First-principles data

r2SCAN+rVV10 predicts that tetragonal Na4CdO3 (space group #119) has a ΔE_f of -1.29 eV/atom.

r2SCAN+rVV10 gives GeSi2P4 (space group C2/m) a mean atomic volume of 21.3 Å³ per atom.

r2SCAN gives the (001) surface of Co3Ni4Pt (space group Pmmm) a γ_surf of 2.39 J/m2.

In the lab, Cu2ZnGeS4 (orthorhombic, Pmn21) shows a density of 4.34 g/cm³ (experimental density). r2SCAN gives tetragonal copper zinc germanium sulfide (Cu2ZnGeS4) (space group #111) a volumetric mass density of 4.41 g/cc, an energy relative to competing phases of 14 meV atom⁻¹ and a cohesive energy E_c of 3.67 eV/atom.

r2SCAN predicts that orthorhombic TaNbOs8 (space group #38) has a net magnetization of 0.00 Bohr magnetons per atom.

r2SCAN gives orthorhombic Sc2Ge5 (space group #63) a mean atomic volume of 20.1 Å³ per atom.

r2SCAN+U gives CuInO3 (space group Pnma) a largest atom-resolved magnetic moment of 0.89 μB, a net magnetization of 0.00 T and a lowest energy among non-FM spin configurations, referenced to FM of -219 meV per magnetic atom.

r2SCAN predicts that ZrNb2MnFe4 (space group R3m) has a calculated band gap E_g of 0.00 eV.

r2SCAN gives BaV3Rh5 (space group Cmcm) a net magnetization of 0.00 Bohr magnetons per atom.

r2SCAN+rVV10 gives monoclinic ZrRuF8 (space group #12) a calculated minimum direct band gap of 1.31 eV.

r2SCAN+rVV10 predicts that ZnBe4Te5 (space group P42/mmc) has a net magnetization of 0.00 Bohr magnetons per atom.

r2SCAN+U gives CuMnWO5F (space group Pna21) (remark: not an altermagnet) a spin polarisation of the current along its most favourable direction of 0.00 %, a largest altermagnetic band splitting of 0.00 eV and an average altermagnetic spin splitting of 0.000 eV.

r2SCAN+rVV10 gives CrTi3Se6S2 (space group Cm) a B_0 of 39 GPa.

r2SCAN gives orthorhombic Nb2MoZn6 (space group #36) a mean atomic volume of 14.4 Å³ per atom.

r2SCAN gives Fe2Ga3Al5 (space group P4/nmm) a largest atom-resolved magnetic moment of 1.04 μB, a net magnetization of 0.00 T, an abs(P(E_F)) of 0.00 % and a lowest energy among non-FM spin configurations, referenced to FM of -16 meV per magnetic atom.

r2SCAN+rVV10 gives the (110) surface of MnS2 (space group Fd-3m) a vacuum work function of 5.63 eV.

r2SCAN predicts that monoclinic Sc2MoO5 (space group #12) has a net magnetization of 0.00 Bohr magnetons per atom.

r2SCAN+U predicts that Fe3Mo5O12 (space group P1) has a B_0 of 200 GPa.

r2SCAN predicts that monoclinic LiMgH3 (space group #12) has a net magnetization of 0.00 Bohr magnetons per atom.

r2SCAN predicts that trigonal ScNb3Fe8 (space group #156) has a ΔE_f of -0.06 eV/atom.

Measurements on SeO2 (P42/mbc) find a volume of 14.65 Å³/atom (173 K, diffraction). r2SCAN+rVV10 predicts that SeO2 (space group Cmce) (no spin) has a mean atomic volume of 16.3 Å³ per atom.

In experiments on P2O5 (Fdd2), the volume is 12.45 Å³/atom (diffraction). r2SCAN+rVV10 predicts that o-phosphorus pentoxide has a mean atomic volume of 12.3 Å³ per atom.

In experiments on ThFe3 (R-3m), the saturation moment per atom is 1.03 μB (PuNi3 type, 0 K). r2SCAN gives PuNi3-type ThFe3 a net magnetization of 1.63 Bohr magnetons per atom.

r2SCAN gives the (210) face of cubic Ba7Tc8O24 (space group #221) a γ_surf of 1.38 J/m2.